Simulation summary

Crystal	Space group	Theory	Net magnetic moment [μB per atom]	expt.
antiperovskite Mn3GaC	Pm-3m	r²SCAN+rVV10	1.92	saturation moment per atom 0.6622 μB (powder, in a saturating field, 4.2 K, high-field magnetisation)